Calculated properties

WMoTe4 in Cmm2 by r2SCAN+rVV10 -> calculated lowest direct band-gap energy E_dir 1.139 eV
Y2OS2 in P21/c by GAM -> calculated lowest direct band-gap energy E_dir 2.844 eV
perovskite GaLuO3 in Pnma, no. 62, (100) surface, 11.0 Å thick layer by HISS -> calculated lowest direct band-gap energy E_dir 5.027 eV
Sn2Pb3Se5 in Immm, no. 71, (001) surface, 10.7 Å thick layer by HSE06 hybrid DFT -> calculated lowest direct band-gap energy E_dir 0.474 eV
SnPb4S4Te in R3m, no. 160 by HSE03 -> calculated lowest direct band-gap energy E_dir 0.598 eV
SrTeO4 (strontium tellurate) in Pbcn, no. 60, (100) surface, 8.4 Å thick layer by TASK -> calculated lowest direct band-gap energy E_dir 2.744 eV
SnHf3S8 in P2/m, no. 10, two-dimensional crystal, 2L by r2SCAN+rVV10 -> calculated lowest direct band-gap energy E_dir 1.746 eV
WMoSSe3 in P21/m by HSE06 hybrid DFT -> calculated lowest direct band-gap energy E_dir 1.814 eV
wolframite-type magnesium molybdate, (110) surface, 10.9 Å thick layer by HISS -> calculated lowest direct band-gap energy E_dir 4.974 eV; vs measured: bulk MgMoO4 (C2/m): band gap 4.97 eV (single crystal, optical absorption edge)
Mg2GeSi2O8 in C2/m, no. 12 by optB88-vdW -> calculated lowest direct band-gap energy E_dir 3.345 eV
CdI2 in R-3m by HISS -> calculated lowest direct band-gap energy E_dir 3.837 eV, hole eff. mass (directional harmonic avg.) 0.844 m0; vs measured: CdI2 (P63mc): smallest direct gap 3.8 eV (at an unstated temperature, by optical reflectivity, on a single crystal)
hexagonal LaH3O3 in P63/m by r2SCAN+D3(BJ)+SOC -> calculated lowest direct band-gap energy E_dir 4.322 eV
trirutile zinc tantalate by DFT (PBEsol) -> calculated lowest direct band-gap energy E_dir 2.805 eV; vs measured: ZnTa2O6 (Pbcn): band gap 4.36 eV
KCaBr3 in R-3, (11-20) surface, 7.6 Å film by HSE06 hybrid DFT -> calculated lowest direct band-gap energy E_dir 5.491 eV
ZnHg2Te3 in P3m1, no. 156, (11-20) surface, 6.7 Å thick layer by r2SCAN meta-GGA -> calculated lowest direct band-gap energy E_dir 1.309 eV
KAg3Te2 in C2/m by HSE06 hybrid DFT -> calculated lowest direct band-gap energy E_dir 1.038 eV
Hg3Se2Te in Cc, no. 9, (010) surface, 6.7 Å thick layer by r2SCAN meta-GGA -> calculated lowest direct band-gap energy E_dir 0.993 eV
ordered Ga0.5Al0.5Sb in I-42d, no. 122, (110) surface, 4.3 Å thick layer by HSE06 hybrid DFT -> calculated lowest direct band-gap energy E_dir 1.976 eV
Cu2O (cuprous oxide) in Cmcm, no. 63, (100) surface, 5.5 Å thick layer by r2SCAN meta-GGA -> calculated lowest direct band-gap energy E_dir 0.399 eV; vs measured: bulk Cu2O (Pn-3m): band gap 2.1 eV (direct)
ordered Sb2S0.5Se0.5Te2 in Cm, no. 8, two-dimensional crystal, 2L by HSE06@PBE -> calculated lowest direct band-gap energy E_dir 0.688 eV
Ga3InBP5 in R3m, no. 160, (11-20) surface, 3.8 Å thick layer by HISS -> calculated lowest direct band-gap energy E_dir 2.651 eV
Sc2S3 (scandium(III) sulfide) in Fddd, no. 70, (001) surface, 5.5 Å thick layer by HSE06 hybrid DFT -> calculated lowest direct band-gap energy E_dir 2.713 eV; vs measured: bulk Sc2S3 (Fddd): band gap 2.8 eV
In3Ga2P2As3 in Cm, (010) surface, 8.2 Å film by HSE06 hybrid DFT -> calculated lowest direct band-gap energy E_dir 1.841 eV
BiMgBaH in P4/nmm, no. 129, (101) surface, 8.4 Å thick layer by HSEsol -> calculated lowest direct band-gap energy E_dir 1.722 eV